| compound | symmetry | case | measured | theory | remark | result |
|---|---|---|---|---|---|---|
| Pt<sub>4</sub>PdNi<sub>3</sub>Ge<sub>8</sub> | Cm | substitutional cobalt impurity at the nickel site (Co<sub>Ni</sub>) (site 3 of 3), substitution level 1/6 | - | r²SCAN | - | density of states N(E) averaged over approximately E<sub>F</sub> ± 0.4 eV 0.279 states/eV per atom |
| VRu<sub>5</sub> | P1 | - | - | MACE-MPA-0 (machine-learned potential) | - | volume per atom 13.9 Å³/atom |
| CsLaCdTe<sub>3</sub> | Cmcm | neutral vacancy on the cadmium sublattice (V<sub>Cd</sub>), 36-atom cell, chemical potentials of the pure elements | - | vdW-DF3-opt1 | doubtful: it includes the strain energy of another functional's geometry | E<sub>form</sub> 2.26 eV |
| Ta<sub>3</sub>C<sub>2</sub>N | Ama2 | - | - | PET-MAD-S 1.6 (machine-learned potential) | - | formation energy per atom -0.66 eV per atom |
| boron phosphide | P4<sub>2</sub>/mnm | - | BP (F-43m): bulk modulus = 172 GPa | r²SCAN | - | bulk modulus K 156 GPa |
| Li<sub>9</sub>NS<sub>3</sub> | Pm-3m | neutral vacancy on the lithium sublattice (V<sub>Li</sub>) (8-fold site), 52-atom supercell | - | r²SCAN | - | maximum change in position of a host atom 2.495 angstrom |
| KNa<sub>2</sub>Cu<sub>3</sub>P<sub>2</sub> | R-3m | substitutional palladium impurity at the copper site (Pd<sub>Cu</sub>), substitution level 1/12 | - | r²SCAN+rVV10 | - | substitution energy E<sub>sub</sub> -0.10 eV |
| Ba<sub>3</sub>Ag<sub>2</sub> | R-3 | substitutional cesium impurity at the barium site (Cs<sub>Ba</sub>) (14-fold site), substitution level 1/18 | - | PBEsol | - | density of states N(E) averaged over approximately E<sub>F</sub> ± 0.4 eV 0.961 states/eV per atom |
| (010)-oriented MgPb<sub>2</sub>SSe<sub>2</sub> surface | Imm2 | 11.8 Å thick layer | - | LDA | - | VBM depth below vacuum 4.52 eV |
| FrInO2 | I-42d | (110) surface, 6.7 Å film | - | PBEsol | - | theoretical direct band gap 1.304 eV |
| TiPtSe<sub>4</sub> | - | two-dimensional structure | - | HSE06 | - | electron affinity χ 4.62 eV |
| cubic calcium metasilicate perovskite | Pm-3m | substitutional yttrium impurity at the calcium site (Y<sub>Ca</sub>), Y doping level: 12.5% | - | PBEsol | doubtful | total spin moment per cell 0.312 μB; largest local magnetic moment (spin contribution) 0.016 μB |